Computed values

* AcRhTe in P213, No. 198: r²SCAN+rVV10 shear modulus of elasticity 21.6 GPa, Young's modulus E 59.4 GPa
* LaVGe in P4/nmm, No. 129: r2SCAN largest atom-resolved magnetic moment 2.55 μ_B, saturation magnetic polarisation J_s 0.00 T, spin polarization ratio at the Fermi energy (absolute value) 0.0 %, ferromagnetic stabilization energy relative to the lowest competing magnetic order -29.1 meV per magnetic atom
* Na2CaZn3As4 in P21/m, No. 11: r²SCAN+rVV10 atomic volume 20.2 Å³ per atom
* MnFeO3(OH) in Pc, No. 7: r²SCAN+U atomic volume 8.7 Å³ per atom
* Na7CuF9 in P1, No. 1: r2SCAN mass per unit volume 3.01 g/cc, signed distance to the hull of all other phases (positive above) 52 meV per atom, cohesive energy (E_coh) 3.86 eV per atom
* CsOH in Cmc21, No. 36: HSE06 computed bandgap energy 5.43 eV
* KTiNbO5 in Pnma, No. 62: r2SCAN net magnetization 0.00 μ_B/atom
* Fe4VO8 in C2/m: a learned potential, on a structure that the potential relaxed and DFT didn't V_MLIP (MLIP-relaxed geometry, not DFT-relaxed) 10.79 Å³ per atom, E_f (MLIP energy and geometry, not DFT-relaxed) -1.813 eV per atom, ΔE_MLIP vs. competing phases (MLIP-relaxed, not DFT-relaxed) 108 meV per atom
* Fe5Pd3B in Pm, No. 6: r2SCAN atomic volume 12.6 Å³ per atom
* Sr2ZnWO6 in C2/m, No. 12: HSEsol atomic volume 12.2 Å³ per atom; vs observed: Sr2ZnWO6 (Fm-3m): volume 12.59 Å³/atom (diffraction)
* LuOCl in Pmmn, No. 59: r²SCAN+rVV10 mass per unit volume 6.12 g/cc, cohesive energy (E_coh) 6.30 eV per atom
* LaGdCl6 in P-1: HSE06 computed bandgap energy 5.45 eV
* Sn2P2S6 in P-31c, No. 163: r²SCAN+rVV10 atomic volume 24.9 Å³ per atom; vs observed: Sn2P2S6 (P21/c): volume 22.66 Å³/atom (diffraction)
* NaCaAs in Pnma: r²SCAN+rVV10 shear modulus of elasticity 14 GPa
* NaLiPb2F6 in Fm-3m, No. 225: r²SCAN+rVV10 formation energy from the elements -2.69 eV per atom
* Li2NdTe2 in P-3m1, No. 164: r2SCAN atomic volume 26.7 Å³ per atom